Computed values

Calculations on a neutral Mo vacancy in C15 HfMo2 (cell size N_atoms = 24) with DFT (PBEsol) yield a DOS within ~0.4 eV of E_F of 0.779 states/eV per atom.
Calculations on Sr on a lattice site in potassium metal (Im-3m) (1-in-32 replacement) with DFT (PBE) yield a unit-cell parameter a of 5.224 Å, a ⟨d⟩ from the doped site to its 8 NNs of 4.504 Å and a per-atom volume change ΔV/V_0 of -0.890 %.
Calculations on a neutral Ge vacancy (site 7 of 10) in SnGe10Si (Pm) (cell size N_atoms = 24) with DFT (PBEsol) yield a DOS within ~0.4 eV of E_F of 0.188 states/eV per atom.
With DFT (PBEsol), we obtain for the (100) surface of TaWMo (Fmm2) (8.0 Å film) a calculated E_gap of 0.00 eV.
Calculations on a neutral Zr interstitial in ZrTiSi2 (Pmn21) (32-atom cell) with DFT (PBE) yield a DOS within ~0.4 eV of E_F of 0.429 states/eV per atom.
With PBE+D3(BJ), we obtain for a sheet of rhombohedral Bi2Se3 (R-3m) (1 layer) an energy of cleavage of 0.41 J/m².
Measurements on CdS (F-43m) find a volume of 24.81 Å³/atom (diffraction). Calculations on hawleyite (cadmium(II) sulfide) with PET-OMAD-S (machine-learned potential) yield a mean atomic volume of 24.7 Å³/atom.
With GFN1-xTB (tight binding), we obtain for Nb substituting for W in WTiSe4 (P-6m2) (1 in 4) (remark: doubtful: it relaxed to a cell whose proportions differ from the given one's by over 8%) a DOS within ~0.4 eV of E_F of 0.782 states/eV per atom.
With PET-OMat-S (machine-learned potential), we obtain for a neutral P vacancy (next to 1 Ga and 3 In) in In2GaP2Sb (P3m1) (24 atoms per supercell, pure elements as reference) an E_f of 2.11 eV.
Calculations on the (11-20) surface of InGaAlAs3 (P3m1) (6.2 Å film) with PBE+D3(BJ) (remark: doubtful: it includes the strain energy of another functional's geometry) yield a surface energy per unit area of 0.80 J/m².
Calculations on TaPO5 (P4/nmm) with DFT (PBEsol) (remark: doubtful) yield an effective mass of electrons of 1.05 m_0.
Calculations on a MgZnTe2(11-20) slab (P3m1) (8.9 Å thick film) with PW91 yield an E_vac − E_CBM of 3.48 eV.
Calculations on BaNbO3 (R-3m) with DFT (PBE) yield a mass density of 6.563 g/cm^3, an average nearest-neighbour interatomic distance of 2.235 Å and an average bond length from Nb to its 6 closest atoms of 2.065 Å.
Calculations on a 2D slab of SnPbO2 (P4/nmm) (3 layers thick) with DFT-LDA (remark: doubtful) yield an ionization energy of 3.78 eV.
With DFT (PBEsol), we obtain for the (100) surface of ScTaB2 (Pmn21) (9.4 Å film) an electron work function of 3.66 eV.
With PET-OMAD-S+D3(BJ) (machine-learned potential), we obtain for Sn2S3Te (P21/m) a mean atomic volume of 22.9 Å³/atom.
With DFT (PBE), we obtain for Fe2Ni3 (Immm) a mean atomic volume of 11.2 Å³/atom.
Calculations on SrAgNiAs2 (I-4m2) with PET-OMat-S (machine-learned potential) (remark: without LO-TO splitting) yield an ω_max(Γ) of 207 cm⁻¹.
With DFT (PBEsol), we obtain for Li2TaNbO6 (R-3) an effective mass of electrons of 0.60 m_0.
With DFT (PBE), we obtain for an O substitutional on P (site 3 of 3) in TaNb3AsP3 (Cm) (1-in-9 replacement) a ΔE_sub of -0.02 eV.
Calculations on Tl4Se3S (Fmm2) with r2SCAN meta-GGA yield a mean atomic volume of 28.8 Å³/atom.
With rev-vdW-DF2, we obtain for Sb3AlGa2P2As4 (Cm) an energy relative to the composition-weighted average of Sb3Ga3P2As4 and Sb3Al3P2As4 in their Cm forms of 2.060 meV/atom.
With PBE0@PBE, we obtain for a 2D slab of TaIrS4 (Pmn21) (1 monolayer) a calculated E_gap of 1.97 eV.
Measurements on CdSe (wurtzite, P63mc) find an ionisation energy of 6.62 eV ((110) face, photothreshold). Calculations on a zinc blende cadmium selenide(1 1 0) slab (4.3 Å thick film) with HSE06@PBE yield an ionization energy of 6.24 eV.
With SCAN, we obtain for L10 FeNi (P4/mmm) (remark: doubtful: it includes the strain energy of another functional's geometry) a mixing energy relative to Ni and Fe in the Fm-3m structure of -252.3 meV/atom.
With r2SCAN+rVV10, we obtain for a PtNiGe2(0 1 0) slab (Pmc21) (6.1 Å thick film) (remark: doubtful: it includes the strain energy of another functional's geometry) a surface energy per unit area of 1.98 J/m².
With DFT (PBE), we obtain for a hafnium dioxide(1 0 0) slab (C2/m) (6.3 Å thick film) a surface energy per unit area of 1.58 J/m².
Calculations on an iron palladium(10-10) slab (P63/mmc) (4.6 Å thick film) with DFT (PBEsol) yield an average nearest-neighbour interatomic distance of 2.511 Å, a separation of the film's two opposite outermost atomic planes of 3.383 Å and a shortest interatomic distance of 2.448 Å.
When bulk CdCl2 (R-3m) is measured, the band gap is 6.4 eV (single crystal, near-normal-incidence reflectance). With HSE06@PBE, we obtain for a 2D slab of cadmium(II) chloride (R-3m) (4 layers thick) a calculated E_gap of 4.92 eV.
Calculations on a neutral In vacancy (site 1 of 3) in In3GaN4 (P3m1) (32-atom cell, from the pure elements) with SevenNet-l3i5 (machine-learned potential) yield an E_f of 6.11 eV.
Calculations on a scheelite-type lead(II) tungstate(0 0 1) slab (6.0 Å thick film) with rev-vdW-DF2 (remark: doubtful: it includes the strain energy of another functional's geometry) yield a surface energy per unit area of 0.40 J/m².
Calculations on Mg5ZnO6 (P-4m2) with rigid-ion Morse (force field) yield a mean atomic volume of 14.9 Å³/atom.